First-principles data

tetragonal Zr2CoPtCu2In2 (P-4m2); PBEsol (remark: without LO-TO splitting); highest Γ-point phonon frequency: 216 1/cm
monoclinic HfZrB (P21/m), P21/m-ordered, unlike-pair fraction 54%; vdW-DF3-opt1 (remark: doubtful: it includes the strain energy of another functional's geometry); E_form: -0.49 eV per atom
scheelite-type strontium molybdate, under 4 GPa; PBEsol; electron band mass: 2.43 m_e
monoclinic CoPt4Ni3Si4 (Pm), -3% (001) biaxial strain; PBEsol; DOS near E_F (about ±0.4 eV): 0.283 states/eV per atom; strain energy per atom: 21.16 meV/atom; mean in-plane normal stress in the tension-positive convention: -8.852 GPa
orthorhombic Pd5Ag2Cu2Sn3 (Imm2), uniaxial strain ε = +2.4% along [001]; r2SCAN+rVV10+SOC; DOS near E_F (about ±0.4 eV): 0.355 states/eV per atom
hexagonal TlYbS2 (P63/mmc); MACE-MPA-0 (machine-learned potential) (remark: doubtful: it relaxed to a cell whose proportions differ from the given one's by over 8%); elastic tensor component C11: 66.12 GPa; elastic tensor component C12: 31.64 GPa; elastic tensor component C13: 30.38 GPa; elastic tensor component C33: 74.29 GPa; elastic tensor component C44: -1.68 GPa
CdSnBi2 (P4/mmm); HSE06 (remark: doubtful: it includes the strain energy of another functional's geometry); E_form: 0.15 eV per atom
rhombohedral Nb3W2Mo2 (R-3m); PET-OMat-S (machine-learned potential); bulk modulus B_0: 229 GPa
orthorhombic Au2CdSiSe4 (Pmn21); TASK; median energy of optical transitions: 5.611 eV
HfTiRuFe (P4mm); TM; computed VBM–CBM gap: 0.00 eV
tetragonal SrPbMo2O8 (I-4); r2SCAN; electron band mass: 1.72 m_e
hexagonal iron diboride (P6/mmm); PBEsol; cell volume per atom: 7.1 Å3/atom [experiment: volume 8.12 Å³/atom (diffraction)]
rhombohedral Au2AgIn2Sn (R3m), -3.6% (0001) biaxial strain; PBEsol; cell volume per atom: 22.0 Å3/atom
orthorhombic Pb2Sn2S3Te (Pmm2), uniaxial strain ε = -2.4% along [100]; PET-OMat-S (machine-learned potential); cell volume per atom: 28.3 Å3/atom
hexagonal Ni2Mo3O8 (P63mc), -1% (0001) biaxial strain; r2SCAN (remark: doubtful: this method may have relaxed the cell to another structure than the given one); cell volume per atom: 11.1 Å3/atom
SrSO (Imm2); r2SCAN+D3(BJ)-ATM; cell volume per atom: 20.8 Å3/atom
HfMoS3Te (P3m1); HSE06; computed VBM–CBM gap: 0.00 eV
tetragonal Pd2AuIn (P4/mmm); SCAN+rVV10; E_form: -0.49 eV per atom
monoclinic Ge3Si4C3 (Cm), +1% (100) biaxial strain; PBEsol; DOS near E_F (about ±0.2 eV): 0.108 states/eV per atom; strain energy per atom: 1.133 meV/atom; mean in-plane normal stress in the tension-positive convention: 1.401 GPa
trigonal Rb2LiCrH6 (P-3m1); WC; maximum atom-resolved spin moment: 2.659 μB; magnetocrystalline anisotropy energy E_MCA (positive favors an easy axis): -0.007 meV/atom; magnetocrystalline anisotropy energy density (positive for an easy axis): -0.075 MJ/m³; orbital moment m_orb of the most strongly magnetic element: -0.025 μB
tetragonal Nb6IrCo (I4/mmm), in the unit cell of V6IrCo; PBEsol; computed VBM–CBM gap: 0.00 eV
Cd2Au2AsSb (P3m1); MACE-MPA-0 (machine-learned potential); elastic tensor component C44: 13.65 GPa; Poisson's ratio (Hill): 0.449
trigonal Ca3FeNb2O9 (P-3m1); HSE06; maximum atom-resolved spin moment: 3.642 μB
In2Ga3P4Sb (R3m); BEEF-vdW (remark: without LO-TO splitting); highest Γ-point phonon frequency: 345 1/cm